When stannic sulfide (space group #227) is calculated with PBE+D3, the volume is 23.5 Å³ per atom.
We ran DFT-r2SCAN on eta-AuSn4 (space group Ccce) and found that its volume is 25.4 Å³ per atom. In experiments on AuSn4 (Aea2), the volume is 24.84 Å³/atom (diffraction).
When Pb$_{4}$S$_{2}$SeTe (space group #65) (uniaxial strain ε = -1% along [010]) is calculated with DFT-PBEsol, the volume is 28.1 Å³ per atom.
When Ru$_{2}$PtNiGe$_{4}$ (space group #6) ((001)-plane biaxial strain: +1.6%) is calculated with MACE-MPA-0+D3(BJ) (machine-learned potential), the volume is 15.0 Å³ per atom.
When RbYCdN$_{2}$ (space group #16) ((100)-plane biaxial strain: +2.4%) is calculated with DFT-PBEsol, the volume is 25.2 Å³ per atom.
We ran Stillinger-Weber (force field) on Cd$_{4}$Zn$_{3}$SeTe$_{6}$ (space group #160) and found that its volume is 30.6 Å³ per atom.
We ran CHGNet 0.3.0 (machine-learned potential) on Pd$_{4}$S$_{5}$F$_{3}$ (space group #44) and found that its volume is 18.9 Å³ per atom.
We ran DFT-PBEsol on Be$_{3}$Cd$_{2}$Zn$_{2}$Te$_{7}$ (space group #160) and found that its volume is 27.1 Å³ per atom.